Formula	Symmetry	Case	Theory	Remark	Result	experimental value
PbSe	-	sheet	PBE	-	hole mass (harmonic mean over directions) 0.120 m_e	-
Al<sub>2</sub>PAs	R3m, rhombohedral	-	GW (G₀W₀@PBE)	-	computed smallest direct gap 2.985 eV	-
HfZr<sub>3</sub>N<sub>4</sub>	Cmmm, orthorhombic	-	MACE-MPA-0 (machine-learned potential)	-	shear modulus (Hill average) 129.2 GPa; Young's modulus (Hill average) 331.9 GPa; Poisson's ratio (Hill average) 0.284; longitudinal speed of sound in a polycrystal 7.013 km/s; transverse speed of sound in a polycrystal 3.849 km/s; elastic Debye temperature 556.5 K	-
VPtSSe<sub>3</sub>	P3m1, trigonal	-	TPSS	-	density of states within about 0.2 eV of the Fermi level 0.481 states/eV per atom; spin polarisation near the Fermi level 75.20 %; largest spin moment on one atom 1.424 μB	-
MgCuSSe	Pmm2, orthorhombic	-	PET-OMat-S (machine-learned potential)	without LO-TO splitting	highest zone-center phonon frequency 341 cm-1	-
Ti	Fm-3m, cubic	-	r2SCAN	-	elastic constant C44 67.11 GPa; Poisson's ratio (Hill average) 0.346; longitudinal speed of sound in a polycrystal 6.000 km/s; transverse speed of sound in a polycrystal 2.912 km/s; elastic Debye temperature 376.2 K	Ti (P63/mmc): Poisson's ratio 0.321 (isotropic), longitudinal speed of sound 6130 m/s (293 K), transverse speed of sound 3.125 km/s (polycrystal, 295 K); Ti (α, A3, P63/mmc): Debye temperature 415 K
ZrTi<sub>3</sub>Si<sub>3</sub>Ge	Pm, monoclinic	+2.4% equibiaxial strain in (001)	MACE-MPA-0 (machine-learned potential)	-	volume 16.2 Å³/atom	-
In<sub>2</sub>GaAlP<sub>4</sub>	P3m1, trigonal	P3m1 ordering, 10% unlike pairs	PET-OMAD-S (machine-learned potential)	-	volume 22.8 Å³/atom	-
Mn<sub>2</sub>Co<sub>3</sub>Ni<sub>3</sub>	Pmm2, orthorhombic	-	MEAM (force field)	-	bulk modulus 185 GPa	-
Cu3Au-type TiPt<sub>3</sub>	-	using the TiAl<sub>3</sub> cell parameters	EAM (force field)	-	bulk modulus 100 GPa	-
CuIn<sub>2</sub>SbS<sub>2</sub>	I-4m2, tetragonal	-	PET-MAD-S 1.6 (machine-learned potential)	-	bulk modulus 57 GPa	-
PtNiGe	I-4m2, tetragonal	-0.75% equibiaxial strain in (001)	SevenNet-l3i5 (machine-learned potential)	-	energy relative to the unstrained cell 0.212 meV/atom; mean in-plane stress, positive in tension -0.322 GPa	-
Cu<sub>2</sub>WS<sub>4</sub>	-	atomically thin sheet, +1% in-plane biaxial strain	PET-OMat-S (machine-learned potential)	-	lowest optical phonon at the zone centre (negative if imaginary) 90.68 cm⁻¹	-
Na<sub>4</sub>CdTl<sub>3</sub>	P-4m2, tetragonal	-3% biaxial strain parallel to (100), zero out-of-plane strain	revPBE	-	computed band gap 0.00 eV	-
CuBiH<sub>4</sub>	Cmmm, orthorhombic	-	PBE+D3(BJ)	-	volume 11.0 Å³/atom	-
Sb2Te3	R-3m	-1% biaxial strain in the (0001) plane	optB88-vdW	-	energy relative to the unstrained cell 1.383 meV/atom; mean in-plane stress, positive in tension -0.647 GPa	-
KTe<sub>2</sub>O<sub>6</sub>	Fd-3m, cubic	-	MACE-MPA-0 (machine-learned potential)	without LO-TO splitting	highest zone-center phonon frequency 509 cm-1	-
In<sub>2</sub>GaAlSb<sub>4</sub>	Cm, monoclinic	-	PET-OMat-S (machine-learned potential)	-	shear modulus (Hill average) 21.87 GPa; Young's modulus (Hill average) 55.54 GPa	-
δ-YH<sub>2</sub>	Fm-3m, cubic	-	PBEsol	-	volume 11.4 Å³/atom	volume 12.02 Å³/atom (diffraction)
Al<sub>5</sub>NP<sub>4</sub>	Imm2, orthorhombic	-	PET-OMAD-S (machine-learned potential)	-	volume 18.0 Å³/atom	-
NaBaZrBiO<sub>6</sub>	F-43m, cubic	-	SevenNet-l3i5 (machine-learned potential)	-	volume 15.1 Å³/atom	-
MgZnO2	Pmn21	-0.8% biaxial strain in the (001) plane	LDA	-	computed band gap 1.73 eV	MgZnO2 (alloy, P63mc): band gap 4.5 eV (film)
wurtzite SiGe	P6<sub>3</sub>mc, hexagonal	-	LDA	-	shear modulus (Hill average) 62.04 GPa; Young's modulus (Hill average) 150.0 GPa; elastic constant C11 179.4 GPa; elastic constant C12 46.64 GPa; elastic constant C13 29.29 GPa	-
rock-salt ZrN	-	-	RPBE	without LO-TO splitting	highest zone-center phonon frequency 465 cm-1	-
HfTaC<sub>2</sub>	P2/m, monoclinic	+2.4% [100] uniaxial strain	PBE	-	volume 12.0 Å³/atom	-
willemite-II Si<sub>3</sub>N<sub>4</sub>	-	-3% equibiaxial strain in (110)	GLLB-SC	-	computed band gap 6.66 eV	unstrained Si3N4 (amorphous): band gap 5.0 eV (298 K)
body-centered cubic Al	-	-	MACE-MPA-0 (machine-learned potential)	-	energy relative to the fcc structure 87.38 meV/atom	-
Hf<sub>2</sub>ZrS<sub>5</sub>Te	P3m1, trigonal	-	vdW-DF	-	density of states within about 0.2 eV of the Fermi level 0.155 states/eV per atom	-
Sb4Se3Te3	-	sheet	HSE06@PBE	-	electron affinity 4.46 eV	-
Sc<sub>2</sub>PbS<sub>4</sub>	Pnma, orthorhombic	+3% [001] uniaxial strain, lateral dimensions fixed	PBE	-	mean distance to the nearest neighbour 2.665 Å; shortest distance from Sc to its first shell of neighbours 2.579 Å; longest distance from Sc to its first shell of neighbours 2.693 Å	-
MnFeGa2F10	C2/m	-3% biaxial strain in the (001) plane	MACE-MPA-0 (machine-learned potential)	-	energy relative to the unstrained cell 10.33 meV/atom; mean in-plane stress, positive in tension -4.200 GPa	-
GaAlSb2	Pm	+1.6% uniaxial strain along [010], other dimensions held	PBEsol	-	computed band gap 0.25 eV	-